## Ag2SbInTe4 [C2, No. 5]
LDA results
calculated electronic band gap: 0.38 eV

## RbCdCl2Br [P4/mmm, No. 123], +2% [001] uniaxial strain, lateral dimensions fixed
HSE06 results
calculated electronic band gap: 2.63 eV

## Ga2AlN3 [P3m1, No. 156]
evGW0@r²SCAN results
calculated electronic band gap: 4.20 eV
expt.: Ga2AlN3 (alloy, P63mc): band gap 4.09 eV (film, photoluminescence peak)

## Ag2CrS2F [P-3m1, No. 164], tetrahedral spin order
HSE06 results
calculated electronic band gap: 1.72 eV

## Zr5Fe [C2/m, No. 12]
PBEsol results
calculated electronic band gap: 0.00 eV

## BaCuSeO6 [P312, No. 149]
r2SCAN results
calculated electronic band gap: 0.00 eV

## Co6TiSi4 [P-6m2]
PBEsol results
calculated electronic band gap: 0.00 eV

## BaLaRu2O6 [P4/mmm, No. 123]
PBEsol+SOC results
calculated electronic band gap: 0.00 eV

## K3Na2AuO2Te [P-4m2, No. 115], biaxially strained by +2% in the (001) plane
HLE17 results
calculated electronic band gap: 2.61 eV

## MnCo3Pd2Ni2 [P-4m2]
MS-B86bl results
calculated electronic band gap: 0.00 eV

## NbSn2S5Se [P3m1], -2.25% uniaxial strain along [11-20]
r²SCAN+rVV10 results
calculated electronic band gap: 0.00 eV

## Cs2GeClBr3 [Immm, No. 71]
PBEsol results
calculated electronic band gap: 1.17 eV

## Mo3Pd [Pm-3n, No. 223], constrained to the Nb3Pd lattice
HSE06 results
calculated electronic band gap: 0.00 eV

## Mn3AsCl2Br [Pm, No. 6], constrained to the Cd3AsCl2Br lattice
HSE06 results
calculated electronic band gap: 1.44 eV

## GdAg2In [Fm-3m], +4.5% shear strain between [110] and [001]
HSE06 results
calculated electronic band gap: 0.00 eV

## Sr3GeO [Pnma], +1.5% biaxial strain in the (001) plane, other dimensions held
mBJ results
calculated electronic band gap: 0.81 eV

## Ti4RuFe3 [I4/mmm]
LAK results
calculated electronic band gap: 0.00 eV

## USn3 [P4/mmm], +4.5% biaxial strain in the (110) plane
HSE06 results
calculated electronic band gap: 0.00 eV
expt.: unstrained USn3 (Pm-3m): band gap 0 eV (a metal, no gap)

## TaPtCoZn [F-43m, No. 216]
BLYP results
remark: not the ground state
calculated electronic band gap: 0.00 eV

## TiMn2S6 [C2/m, No. 12], under an applied pressure of 2 GPa
r²SCAN-L results
calculated electronic band gap: 0.00 eV

## TiCr2 [Fd-3m, No. 227], +2.4% [111] uniaxial strain, lateral dimensions fixed
MGGAC results
calculated electronic band gap: 0.00 eV

## PtPdLiGa [P4mm]
LDA results
calculated electronic band gap: 0.00 eV

## Cs2PdH6 [Fm-3m, No. 225], constrained to the Rb2PdH6 lattice
LDA results
calculated electronic band gap: 2.76 eV

## C3H6O [P21/c, No. 14]
LDA results
calculated electronic band gap: 3.26 eV

## Cd2InTaO6 [R3, No. 146]
HISS results
calculated electronic band gap: 4.80 eV

## HfFe4Zr [F-43m]
optB88-vdW results
calculated electronic band gap: 0.00 eV

## C15 ZrCo2 [Fd-3m, No. 227]
HSE12 results
calculated electronic band gap: 0.00 eV

## Ti5Ir [C2/m, No. 12]
PBEsol results
calculated electronic band gap: 0.00 eV

## Y2TaNbSn2 [P-4m2, No. 115], shear strain of +3% between the [110] and [001] directions
HISS results
calculated electronic band gap: 0.00 eV

## Nb2ReS6 [Cm, No. 8]
rev-vdW-DF2 results
calculated electronic band gap: 0.00 eV

## C14H16Sb2S6 [P-1, No. 2], under an applied pressure of 4 GPa
HSEsol results
calculated electronic band gap: 0.86 eV

## KHg2F5 [Immm]
HSE06 results
calculated electronic band gap: 3.17 eV